Li3NbO4 (I-43m): calculated and measured properties

Lattice constant a
- experiment: 8.43 Å (body-centred cubic)
- experiment: 8.433 Å (cubic, powder X-ray diffraction)
- experiment: 8.412 Å (295 K, diffraction)
- calculated, HSE: 8.385 Å
- calculated, r²SCAN: 8.386 Å

Volume
- experiment: 9.30 Å³/atom (295 K, diffraction)
- calculated, PBE0: 9.22 Å³/atom
- calculated, r2SCAN+SOC: 9.249 Å³/atom
- calculated, r2SCAN+rVV10: 9.15 Å³/atom
- calculated, PET-OMAD-S (machine-learned potential): 9.198 Å³/atom
- calculated, r²SCAN: 9.25 Å³/atom
- calculated, HSE: 9.223 Å³/atom
- calculated, GGA-PBEsol: 9.184 Å³/atom
- calculated, DFT-LDA: 8.896 Å³/atom
- calculated, SevenNet-0 (machine-learned potential): 9.698 Å³/atom

Static dielectric constant
- experiment: 15.8 (ceramic, at microwave frequency, sintered at 930 C for 2 h)
- calculated, r²SCAN: 17.3